DFT results

a Pourbaix diagram (r2SCAN, with tabulated energies of ions and oxides) predicts that PaYAs2 (P4/nmm, no. 129) (pH: 7) has a Pourbaix decomposition energy at pH 7 and −0.5 V of 1.27 eV/atom, an atomic fraction lost to dissolution or gas evolution at pH 7 and −0.5 V (excluding O and H) of 50 % and a volume ratio of oxygen-containing solid products to the parent phase at pH 7 and −0.5 V of 0.80.